Rb2Zn5Sb4 (Cmcm): theory against experiment

Volume: calculated: r²SCAN 26.76 Å³/atom; HSE06 27.15 Å³/atom; r²SCAN+rVV10 26.17 Å³/atom | lab: 26.49 Å³/atom (200 K, diffraction)